[MACE-MPA-0 (machine-learned potential)] rhombohedral Ta₂Nb₂C₃ in R3m, rhombohedral, neutral interstitial tantalum, 28 atoms per supercell, pure elements as reference: defect formation energy = 8.00 eV
[AM05] cubic Ba₂ZrTiO₆ in Fm3̄m, cubic, titanium-site niobium, 1/4 substitution (remark: doubtful): total spin moment per cell = 0.111 μB, maximum local spin moment = 0.026 μB
[PBE] rhombohedral MgSnAs₂(112̄0) slab in R3m, rhombohedral, film thickness 6.4 Å: electron affinity = 4.92 eV
[SevenNet-0 (machine-learned potential)] trigonal CoPtNi in P3m1, trigonal: enthalpy of formation = 0.05 eV per atom
[LAK] β-Sn₃N₄, neutral tin vacancy, supercell of 28 atoms: total spin moment per cell = 4 μB, maximum local spin moment = 0.759 μB
[PBE+D3(BJ)] LuGaO3 in C2/m, (001) surface, 17.9 Å film: theoretical smallest valence-to-conduction band gap at the same k-point = 1.700 eV
[PBEsol] MnCoSn2 in Fm-3m, Pb substituting for Sn, 25% Pb (remark: not the ground state): spin polarization near the Fermi level = -50.28 %, total spin moment per cell = 6.917 μB
[revPBE] cubic InTe(001) slab in Fm3̄m, cubic, film thickness 15.7 Å: surface energy σ = 0.12 J m-2
[HSE06@PBE] AlAs(110) slab, film thickness 12.2 Å: theoretical smallest valence-to-conduction band gap at the same k-point = 2.276 eV; vs observed: bulk AlAs (F-43m): smallest direct gap = 3.1 eV (0 K, at zone centre)
[MACE-MPA-0 (machine-learned potential)] SnPtSe4 in P-3m1, neutral Sn interstitial, 24-atom cell, from the pure elements (remark: doubtful: it includes the strain energy of another functional's geometry): defect formation energy = 1.44 eV
[PET-OMat-S (machine-learned potential)] rhombohedral NaLiNb₂O₆ in R3, rhombohedral: average volume per atom = 12.0 Å³ per atom
[r2SCAN+rVV10] trigonal PbSbAsO₆ in P312, trigonal: electron band mass = 0.38 m0
[PBE] C54 TiGe₂(001) slab, film thickness 13.2 Å: mean NN distance = 2.635 angstrom, z_max − z_min of the slab's atomic positions = 11.32 angstrom, shortest interatomic distance = 2.577 angstrom
[LDA] monoclinic ordered GeS₀.₅Se₀.₅ in P2₁/m, monoclinic, sheet, 3 ML: ionisation energy = 4.93 eV; vs observed: GeS0.5Se0.5 (alloy, Pnma): ionisation energy = 5.6 eV (XPS)
[PBEsol] trigonal Sn₃PtTe₈(101̄0) slab in P3̄m1, trigonal, film thickness 11.1 Å: vacuum work function = 4.94 eV
[PET-OMAD-S (machine-learned potential)] Li3Ag2 in P4/mmm, (110) surface, 6.7 Å film: surface energy σ = 0.66 J m-2
[PBE] Zr3Ta3Al2C4 in P-3m1, N substituting for C (site 2 of 2), 25% N: electronic density of states near the Fermi level (within about 0.4 eV) = 0.339 states/eV per atom
[PBEsol] Ga4LuIn3O12 in R3: hole conductivity effective mass (directional harmonic mean) = 2.886 m0
[PBE0@PBE] monoclinic ordered Cd₀.₆Zn₀.₄S in Cm, monoclinic: theoretical widest DOS gap near the Fermi level EF = 2.957 eV, theoretical electronic gap between occupied and empty levels = 2.957 eV
[PBEsol] PdPt3S4 in Fmmm: Hill shear modulus = 30.30 GPa, VRH-averaged elastic modulus E = 84.77 GPa, largest normal-mode wavenumber at the simulation cell's Brillouin-zone center = 462.9 cm-1, mixing energy relative to PtS and PdS in the P42/mmc structure = -0.601 meV/atom, VRH Poisson's ratio = 0.399, isotropic aggregate VP = 4.403 km/s
[PBEsol] trigonal ordered Cd₀.₅Zn₀.₅Te in P3m1, trigonal: theoretical widest DOS gap near the Fermi level EF = 0.564 eV, theoretical electronic gap between occupied and empty levels = 0.564 eV
[LDA] trigonal ordered GaTe₀.₅Se₀.₅ in P3m1, trigonal, neutral tellurium vacancy (site 2 of 2), supercell of 32 atoms: theoretical electronic gap between occupied and empty levels = 0.000 eV
[PBEsol] orthorhombic Ti₃VSi₄ in Pmmm, orthorhombic: bulk elastic modulus = 150 GPa
[PBEsol] hexagonal TiAl in P6̄m2, hexagonal: a = 2.846 angstrom, unit-cell parameter c = 4.617 angstrom, density = 3.838 g/cm³, mean NN distance = 2.833 angstrom, shortest interatomic distance = 2.833 angstrom; vs observed: TiAl (P4/mmm): density = 3.91 g/cm³